Computed values

We ran PBE+D3 on SrPbCuO3 in Imm2 (under 2.5 GPa pressure) and found that its DOS within ~0.2 eV of EF is 0.130 states/eV per atom.
We ran rev-vdW-DF2 on ordered Sc0.5In0.5N in R-3m (remark: doubtful) and found that its CBM effective mass is 0.70 m_0.
We ran DFT (PBEsol) on FePt4Co3 in P-4m2 (+1.5% biaxial strain in the (001) plane, other dimensions held) and found that its DOS within ~0.2 eV of EF is 1.128 states/eV per atom, its near-EF spin polarization is -52.77 %, its largest on-site spin moment is 2.818 μ_B, its E(ε) − E(0) is 9.542 meV atom⁻¹ and its mean in-plane normal stress in the tension-positive convention is 7.600 GPa.
Experiment gives InN (F-43m) a highest zone-centre phonon of 457 cm⁻¹ (film, Raman scattering). When wurtzite InN in P6_3mc is calculated with PET-OMat-S (machine-learned potential) (remark: without LO-TO splitting), the highest-frequency Γ mode without LO–TO splitting is 536 cm⁻¹.
When GeSi2N4 in P21/m (+0.8% biaxial strain in the (001) plane) is calculated with DFT (PBE), the first-shell Ge bond distance (max.) is 1.879 Å and the strain along the (001) plane normal is -0.597 %.
We ran DFT (PBE) on MnZrO3 in R-3 (under uniaxial strain of +0.8% in the [1-100] direction) and found that its largest on-site spin moment is 4.404 μ_B.
When Sr2TiNbO6 in I4/m (+2% uniaxial strain along [100]) is calculated with MACE-MPA-0 (machine-learned potential), the V/N is 13.0 Å³/atom.
When vacancy-ordered double perovskite Cs2HfCl6 (under biaxial strain of +3% in the (110) plane) is calculated with PET-OMat-S+D3(BJ) (machine-learned potential), the E(ε) − E(0) is 3.543 meV atom⁻¹ and the mean in-plane normal stress in the tension-positive convention is 0.587 GPa.
When B2NP in R3m is calculated with TPSS, the V/N is 8.9 Å³/atom.
When GaGe11 in Cm is calculated with DFT-LDA (remark: doubtful), the DOS within ~0.4 eV of EF is 0.376 states/eV per atom.
When In3AlN4 in Pm (+1.5% biaxial strain in the (100) plane) is calculated with optB88-vdW, the CBM effective mass is 0.07 m_0.
We ran HSE06@PBE on ordered Ge1.5Si1.5N4 in Pm and found that its computed Eg^dir is 4.747 eV.
When SrCdNi4O8 in Imm2 is calculated with PBE+U, the largest on-site spin moment is 1.990 μ_B.
When unstrained KAuO2 (Pmmm) is measured, the density is 7.06 g/cm³ (X-ray powder diffraction). We ran DFT (PBE) on KAuO2 in Cmcm (+2% uniaxial strain along [001]) and found that its unit-cell parameter a is 4.496 Å, its lattice parameter b is 11.94 Å, its c lattice constant is 6.193 Å, its volumetric mass density is 5.357 g cm⁻³, its mean nearest-neighbour distance is 2.205 Å and its shortest center-to-vertex distance in the K coordination polyhedron is 2.720 Å.
Experiment gives LiCrS2 (P-3m1) an ordered moment of 2.26 μB (for Cr, powder neutron diffraction). When LiCrS2 in P-3m1 is calculated with WC (remark: not the ground state), the largest on-site spin moment is 2.800 μ_B.
We ran rVV10 on NbS2 in Pa-3 (under 8 GPa pressure) (remark: doubtful: it includes the strain energy of another functional's geometry) and found that its enthalpy relative to the trigonal prismatic 2H phase is 343.6 meV atom⁻¹.
When ZrTiSi2 in Pmm2 (at 15 GPa) is calculated with DFT-LDA, the V/N is 14.1 Å³/atom.
We ran MACE-MPA-0 (machine-learned potential) on ZrSe2 in P42/nmc and found that its V/N is 24.3 Å³/atom.
We ran mBJ on BaPbZr2O6 in Cm (-2.25% biaxial strain in the (100) plane, other dimensions held) and found that its CBM effective mass is 0.70 m_0.
We ran DFT (PBEsol) on cubic BAs ([001], [110] shear strain component = +2.25%) and found that its mean nearest-neighbour distance is 2.055 Å, its shortest center-to-vertex distance in the As coordination polyhedron is 2.055 Å and its first-shell As bond distance (max.) is 2.083 Å.
We ran r2SCAN meta-GGA on tetragonal AgInS2 (remark: without LO-TO splitting) and found that its highest-frequency Γ mode without LO–TO splitting is 324 cm⁻¹.
When HgCd4S4Se in I-4m2 is calculated with DFT (PBE), the harmonic mean of the directional hole effective masses is 0.218 m_0.
When a 2D slab of NbSe2 (uniaxial ΔL/L0 = +2.4% along the in-plane direction orthogonal to a shortest lattice vector) is calculated with DFT (PBEsol), the DOS within ~0.2 eV of EF is 0.876 states/eV per atom, the E(ε) − E(0) is 4.296 meV atom⁻¹ and the 2D uniaxial stress σ (positive in tension) is 1.934 N/m.
When KRbPb2O3 in R-3m is calculated with MACE-MPA-0 (machine-learned potential) (remark: without LO-TO splitting), the highest-frequency Γ mode without LO–TO splitting is 613 cm⁻¹.
We ran PBE+D3(BJ) on NbWSSe3 in P3m1 (under biaxial strain of -3% in the (0001) plane) and found that its unit-cell parameter a is 3.212 Å, its c lattice constant is 12.67 Å, its volumetric mass density is 8.002 g cm⁻³, its mean nearest-neighbour distance is 2.505 Å, its shortest center-to-vertex distance in the Nb coordination polyhedron is 2.558 Å and its first-shell Nb bond distance (max.) is 2.562 Å.
We ran PBEsol+D3 on Ba2ZnN2 in I4/mmm (under biaxial strain of -1% in the (100) plane) (remark: doubtful: the gap is so narrow that the bands may be inverted) and found that its CBM effective mass is 0.75 m_0.
We ran DFT (PBE) on TiMo in Pm-3m and found that its DOS within ~0.2 eV of EF is 1.806 states/eV per atom and its average electron speed at the Fermi level is 4.019 10⁵ m/s.
When Ti3Pt2CuAl6 in Imm2 is calculated with DFT-LDA, the first-shell Pt bond distance (max.) is 2.880 Å.
In the lab, HfSiO4 (hafnon (zircon structure), I41/amd) shows a formation enthalpy of -2050.6 kJ/mol (298 K, drop solution calorimetry). When HfSiO4 in Cmmm is calculated with r2SCAN meta-GGA, the ΔEf is -3.22 eV per atom.
Experiment gives BaNiF4 (Cmc21) a = 4.14 Å (on the paper's own axes). When BaNiF4 in Cmc2_1 is calculated with DFT (PBEsol), the volumetric mass density is 5.228 g cm⁻³, the mean nearest-neighbour distance is 2.084 Å, the unit-cell parameter a is 4.150 Å, the lattice parameter b is 14.39 Å, the c lattice constant is 5.786 Å and the mean distance d_avg of the 4 nearest atoms from the Ni site is 1.976 Å.
When Li2TiMoO6 in R-3 is calculated with DFT-LDA, the volumetric mass density is 4.378 g cm⁻³, the mean nearest-neighbour distance is 1.914 Å, the unit-cell parameter a is 5.010 Å, the c lattice constant is 13.28 Å and the mean distance d_avg of the 6 nearest atoms from the Ti site is 1.932 Å.
We ran vdW-DF-C09 on rhombohedral Ba2BiTaO6 and found that its ΔEf is -2.95 eV per atom.